Computed values

compound & symmetry & case & method & remark & result & expt. \\
\hline
ordered AlP0.5As0.5(110) surface & Pmn21, No. 31 & 13.6 Å thick & PW91 & doubtful: it includes the strain energy of another functional's geometry & E_surf 0.7 J/m² & - \\
SnAuY(10-10) surface & P63mc, No. 186 & 16.3 Å thick & r2SCAN meta-GGA & - & density of electronic states g(E) within roughly 0.2 eV on either side of the Fermi level 0.343 states/eV per atom & - \\
GdNaO2 & I41/amd, No. 141 & neutral vacancy on the O sublattice (VO), 32-atom supercell, elemental reference states & SevenNet-l3i5 (machine-learned potential) & - & E_form 6.9 eV & - \\
wurtzite indium monoarsenide(10-10) surface & P63mc, No. 186 & 7.4 Å thick & r2SCAN meta-GGA & - & theoretical band gap 1.1 eV & InAs (wurtzite, P63mc): band gap = 0.44 eV (nanostructure, 300 K, polarized photocurrent spectroscopy) \\